tetragonal Ni4PdSc5 [No. 123], neutral vacancy on the Ni sublattice (VNi) (site 1 of 2), 40-atom cell, from the pure elements by PET-OMat-S (machine-learned potential) => E_f 1.3 eV
trigonal MnBa3Sb2O6 [No. 164], (10-10) face, 15.0 Å film by DFT (LDA) => magnetization M 0.3 Bohr magnetons per atom
Na4BaAs2 [R-3m], (11-20) surface, 12.5 Å film by HSEsol => calculated band-gap energy 0.9 eV
Y5Ir3 [P63/mcm], Ca substituting for Y (14-fold site), 1 in 20 by hybrid DFT (HSE06) => substitutional energy 0.8 eV
orthorhombic Ga2TeSe [No. 62], 2D form, 2 layers by HISS+SOC => calculated min. direct gap 2.128 eV; vs experimental value: GaTe0.5Se0.5 (alloy, monoclinic, C2/m): band gap 1.8 eV (nanostructure, photoluminescence)
half-Heusler NiZrGe [No. 216], (110) face, 8.2 Å film by DFT (r2SCAN) => mean NN distance 2.443 Å, film thickness measured between the outermost atomic centers 6.214 Å, minimum atomic pair distance r_min 2.398 Å
orthorhombic V3C [No. 59], (100) face, 10.4 Å film by DFT (r2SCAN) => vacuum work function 4.7 eV
monoclinic ZnAgPd3 [No. 12], (001) face, 21.1 Å film by DFT-PBEsol => vacuum work function 4.6 eV